First-principles data

Formula	Space group	System	Theory	Result	experiment
rhombohedral Te<sub>4</sub>O<sub>9</sub>	R-3, rhombohedral	-	rev-vdW-DF2	a-axis lattice constant 9.401 angstrom; c-axis lattice parameter 14.39 angstrom	a = 9.32, c = 14.486 Å (diffraction)
rhombohedral Al<sub>8</sub>TiHf<sub>3</sub>	R3m, rhombohedral	-	r²SCAN	a-axis lattice constant 5.225 angstrom; c-axis lattice parameter 25.59 angstrom	-
rhombohedral Rb<sub>3</sub>SbF<sub>6</sub>	R3, rhombohedral	substitutional O impurity at the F site (O<sub>F</sub>) (site 1 of 2), 1 in 24	GGA-PBEsol	a-axis lattice constant 6.744 angstrom; c-axis lattice parameter 15.73 angstrom; d<sub>avg</sub> (doped site to nearest atom) 1.900 angstrom; ΔV<sub>atom</sub>/V<sub>atom</sub> -0.805 %	-
antifluorite dilithium oxide	-	substitutional Sc impurity at the Li site (Sc<sub>Li</sub>), 1 in 32	r²SCAN	a-axis lattice constant 4.644 angstrom; average bond length at the dopant site (4 nearest neighbors) 2.120 angstrom; ΔV<sub>atom</sub>/V<sub>atom</sub> 4.728 %	-
hexagonal AlGaSc	P-6m2, hexagonal	-	r²SCAN	a-axis lattice constant 4.353 angstrom; c-axis lattice parameter 3.239 angstrom	-
triclinic Cd<sub>3</sub>Pb<sub>4</sub>SeTe<sub>6</sub>	P-1, triclinic	-	r²SCAN	a-axis lattice constant 4.464 angstrom; lattice parameter b 7.691 angstrom; c-axis lattice parameter 13.29 angstrom	-
tetragonal AlGa<sub>6</sub>La	P4/mmm, tetragonal	-	GGA-PBEsol	a-axis lattice constant 4.642 angstrom; c-axis lattice parameter 7.279 angstrom	-
InGa3Al2As6	P1	Sn substituting for As (site 6 of 6), 1 in 12	r²SCAN	a-axis lattice constant 4.081 angstrom; lattice parameter b 7.078 angstrom; c-axis lattice parameter 10.85 angstrom; average bond length at the dopant site (4 nearest neighbors) 2.603 angstrom; ΔV<sub>atom</sub>/V<sub>atom</sub> 2.412 %	-
tetragonal Ir<sub>2</sub>MoMg	P4/mmm, tetragonal	substitutional Pd impurity at the Ir site (Pd<sub>Ir</sub>), 1 in 16	r²SCAN	a-axis lattice constant 2.857 angstrom; c-axis lattice parameter 7.307 angstrom; average bond length at the dopant site (12 nearest neighbors) 2.786 angstrom; ΔV<sub>atom</sub>/V<sub>atom</sub> 0.179 %	-
Pd6NiCu	P4/mmm	-	r²SCAN	a-axis lattice constant 3.843 angstrom; c-axis lattice parameter 7.629 angstrom	-
triclinic CoBaP<sub>2</sub>O<sub>7</sub>	P-1, triclinic	substitutional Ge impurity at the P site (Ge<sub>P</sub>) (site 1 of 2), 1 in 12	r²SCAN	a-axis lattice constant 5.315 angstrom; lattice parameter b 7.360 angstrom; c-axis lattice parameter 7.618 angstrom; average bond length at the dopant site (4 nearest neighbors) 1.753 angstrom; ΔV<sub>atom</sub>/V<sub>atom</sub> 0.416 %	-
monoclinic V<sub>5</sub>Ti	P2/m, monoclinic	-	GGA-PBEsol	a-axis lattice constant 4.315 angstrom; lattice parameter b 2.986 angstrom; c-axis lattice parameter 6.648 angstrom; volumetric mass density 6.199 g/cm^3; average nearest-neighbour interatomic distance 2.515 angstrom; avg. distance from Ti to its 14 NNs 2.800 angstrom	-
C40 chromium disilicide	P6<sub>2</sub>22, hexagonal	substitutional O impurity at the Si site (O<sub>Si</sub>), 1 in 18	r²SCAN	a-axis lattice constant 4.363 angstrom; c-axis lattice parameter 6.325 angstrom; average bond length at the dopant site (10 nearest neighbors) 2.485 angstrom; ΔV<sub>atom</sub>/V<sub>atom</sub> 0.314 %	-
monoclinic Sb<sub>2</sub>AsS<sub>2</sub>	C2/m, monoclinic	substitutional Zn impurity at the S site (Zn<sub>S</sub>) (3-fold site), 12.5% Zn	HSE06+D3	a-axis lattice constant 10.94 angstrom; lattice parameter b 3.964 angstrom; c-axis lattice parameter 12.78 angstrom; average bond length at the dopant site (3 nearest neighbors) 2.670 angstrom; ΔV<sub>atom</sub>/V<sub>atom</sub> 3.396 %	-
GaNbHf<sub>2</sub>	-	(110)-oriented film, about 7 Å thick	GGA-PBEsol	a-axis lattice constant 4.859 angstrom; lattice parameter b 6.286 angstrom; average nearest-neighbour interatomic distance 2.844 angstrom; thickness t measured between outermost atomic centres 5.227 angstrom	-
hexagonal niobium(IV) selenide	P6<sub>3</sub>/mmc, hexagonal	-	r2SCAN+D3(BJ)	a-axis lattice constant 3.471 angstrom; c-axis lattice parameter 25.02 angstrom	a = 3.44, c = 25.24 Å (4H, phase reported at Nb excess x 0.05-0.17)
triclinic AlCa<sub>2</sub>GeAs	P-1, triclinic	substitutional Pb impurity at the As site (Pb<sub>As</sub>), 1 in 6	r²SCAN	a-axis lattice constant 4.248 angstrom; lattice parameter b 6.664 angstrom; c-axis lattice parameter 8.869 angstrom; d<sub>avg</sub> (doped site to nearest atom) 2.763 angstrom; ΔV<sub>atom</sub>/V<sub>atom</sub> 1.932 %	-
Fe3B2	P4/mbm	Co substituting for Fe (4-fold site), 1 in 24	r²SCAN	a-axis lattice constant 5.513 angstrom; c-axis lattice parameter 2.898 angstrom; average bond length at the dopant site (4 nearest neighbors) 2.178 angstrom; ΔV<sub>atom</sub>/V<sub>atom</sub> -0.366 %	-
Co2ZnGe	P4/mmm	-	r²SCAN	a-axis lattice constant 2.844 angstrom; c-axis lattice parameter 5.677 angstrom; volumetric mass density 9.252 g/cm^3; average nearest-neighbour interatomic distance 2.437 angstrom; avg. distance from Zn to its 14 NNs 2.654 angstrom	-
monoclinic Co<sub>3</sub>Ca<sub>2</sub>O<sub>8</sub>	C2/m, monoclinic	-	r²SCAN	a-axis lattice constant 10.92 angstrom; lattice parameter b 5.722 angstrom; c-axis lattice parameter 4.894 angstrom; volumetric mass density 4.429 g/cm^3; average nearest-neighbour interatomic distance 1.912 angstrom; β (conventional cell) 109.3 °	-
anti-ReO3 tricopper nitride	-	substitutional Rh impurity at the Cu site (Rh<sub>Cu</sub>), 1 in 24	r²SCAN	a-axis lattice constant 3.795 angstrom; average bond length at the dopant site (2 nearest neighbors) 1.987 angstrom; ΔV<sub>atom</sub>/V<sub>atom</sub> 0.455 %	-
orthorhombic scandium digermanide	Cmcm, orthorhombic	substitutional Al impurity at the Ge site (Al<sub>Ge</sub>) (next to 2 Ge and 6 Sc), 1 in 36	r²SCAN	a-axis lattice constant 3.873 angstrom; lattice parameter b 15.04 angstrom; c-axis lattice parameter 3.795 angstrom; average bond length at the dopant site (8 nearest neighbors) 2.831 angstrom; ΔV<sub>atom</sub>/V<sub>atom</sub> 0.185 %	-
LuPtAl	Pnma	-	r²SCAN	a-axis lattice constant 6.731 angstrom; lattice parameter b 4.351 angstrom; c-axis lattice parameter 7.665 angstrom; volumetric mass density 11.75 g/cm^3; average nearest-neighbour interatomic distance 2.648 angstrom; minimum nearest-neighbour distance 2.566 angstrom	-
tetragonal CrW<sub>2</sub>V<sub>5</sub>	I4/mmm, tetragonal	substitutional Cu impurity at the Cr site (Cu<sub>Cr</sub>), 1 in 4	r²SCAN	a-axis lattice constant 4.270 angstrom; c-axis lattice parameter 11.97 angstrom; average bond length at the dopant site (8 nearest neighbors) 2.625 angstrom; ΔV<sub>atom</sub>/V<sub>atom</sub> 0.261 %	-
zinc-blende magnesium selenide	-	substitutional Rh impurity at the Mg site (Rh<sub>Mg</sub>), 3.7% Rh	HSE	a-axis lattice constant 5.950 angstrom; average bond length at the dopant site (4 nearest neighbors) 2.541 angstrom; ΔV<sub>atom</sub>/V<sub>atom</sub> -0.203 %	-
RbLiCl2	P4/nmm	-	HSE	a-axis lattice constant 4.784 angstrom; c-axis lattice parameter 9.267 angstrom; volumetric mass density 2.557 g/cm^3; average nearest-neighbour interatomic distance 2.625 angstrom; minimum nearest-neighbour distance 2.338 angstrom	-
orthorhombic ZnMg<sub>2</sub>S<sub>2</sub>Se	Cmc2<sub>1</sub>, orthorhombic	substitutional Ga impurity at the Zn site (Ga<sub>Zn</sub>), 1 in 8	HSE	a-axis lattice constant 12.08 angstrom; lattice parameter b 7.009 angstrom; c-axis lattice parameter 6.548 angstrom; average bond length at the dopant site (4 nearest neighbors) 2.548 angstrom; ΔV<sub>atom</sub>/V<sub>atom</sub> 0.879 %	-
AgAlO2	P63/mmc	-	r²SCAN	a-axis lattice constant 2.879 angstrom; c-axis lattice parameter 12.25 angstrom	a = 2.896, c = 12.219 Å (2H, single crystal, X-ray diffraction)
orthorhombic Al<sub>2</sub>Ga<sub>3</sub>In<sub>3</sub>P<sub>8</sub>	P222, orthorhombic	-	r²SCAN	a-axis lattice constant 5.620 angstrom; lattice parameter b 5.637 angstrom; c-axis lattice parameter 11.24 angstrom	-
tetragonal CoCu<sub>2</sub>Sr<sub>2</sub>O<sub>2</sub>Se<sub>2</sub>	I4/mmm, tetragonal	-	GGA-PBEsol	a-axis lattice constant 3.878 angstrom; c-axis lattice parameter 19.15 angstrom; volumetric mass density 6.355 g/cm^3; average nearest-neighbour interatomic distance 2.319 angstrom; minimum nearest-neighbour distance 1.939 angstrom	a = 4.049, c = 18.357 Å (powder X-ray diffraction)
MnP-type PdSi	Pnma	-	r²SCAN	a-axis lattice constant 5.598 angstrom; lattice parameter b 3.429 angstrom; c-axis lattice parameter 6.151 angstrom	a = 5.599, b = 3.381, c = 6.133 Å (diffraction, on the paper's own axes)
rhombohedral YNaSSe	R3m, rhombohedral	-	r²SCAN	a-axis lattice constant 4.051 angstrom; c-axis lattice parameter 20.34 angstrom	-